| Compound | Space group | Case | expt. | Method | Remark | Result |
|---|---|---|---|---|---|---|
| SnSi₅ | Amm2 | - | - | GFN1-xTB (tight binding) | - | bulk modulus K 79 GPa |
| 1T-hafnium(IV) sulfide | P3̄m1 | (0001) plane strained biaxially by -3% | - | optB88-vdW | - | elastic strain energy 22.85 meV/atom; ⟨σ_∥⟩ (tension positive) -5.755 GPa |
| FeCoPdNi | Pmmm | - | - | GGA-PBEsol | - | density of states N(E) averaged over approximately E_F ± 0.2 eV 0.727 states/eV per atom; spin polarisation near the Fermi level -60.98 %; largest atomic spin magnetic moment 2.848 μB |
| InGaAl2Sb4 | Amm2 | - | - | GGA-PBEsol | - | volume 30 Å3/atom |
| ordered Ga₀.₅Al₀.₅As | P3m1 | - | - | PBE+D3(BJ) | - | volume 23 Å3/atom |
| tetragonal strontium bismuth tantalum oxide | - | - | volume = 13.85 Å³/atom (diffraction) | PET-OMat-S (machine-learned potential) | - | volume 14 Å3/atom |
| zirconium(IV) oxide (ZrO₂) | C2/m | - | - | r²SCAN | - | shortest interatomic distance involving Zr 1.928 Å |
| TiVO4 | P21/c | - | - | r²SCAN | - | largest atomic spin magnetic moment 0.984 μB |
| PbSrSn₂O₆ | P4/mmm | - | - | GGA-PBEsol | - | formation energy -1.9 eV per atom |
| stannic sulfide (SnS₂) | - | two-dimensional crystal, under an in-plane biaxial strain of +3% | - | HSE06@PBE | - | electron affinity χ 5.2 eV |
| NiFe | Pm3̄m | - | NiFe (tetrataenite, P4/mmm): density = 8.28 g/cm³ | GGA-PBEsol | - | a-axis lattice constant 2.807 Å; ρ_calc 8.604 g/cm3; average nearest-neighbor distance ⟨d_NN⟩ 2.431 Å; shortest interatomic distance involving Ni 2.431 Å |
| tin(IV) oxide (SnO₂) | P3₂21 | - | SnO2 (rutile, P42/mnm): band gap = 3.5 eV | RPBE+D3 | - | calculated minimum direct band gap 1.953 eV |
| HgGeO3 | R32 | at 12 GPa | - | GGA-PBE | doubtful | density of states N(E) averaged over approximately E_F ± 0.2 eV 0.021 states/eV per atom |
| TaNbMnNi₅ | P2₁/m | - | - | GGA-PBE | - | formation energy -0.2 eV per atom |
| monoclinic cobalt diarsenide | - | under +4.5% shear between [010] and [001] | - | GGA-PBEsol | - | elastic strain energy 11.83 meV/atom; shearing stress 5.575 GPa |
| HfSn2PtSe8 | C2/m | - | - | rSCAN | doubtful | CBM effective mass 0.31 m0 |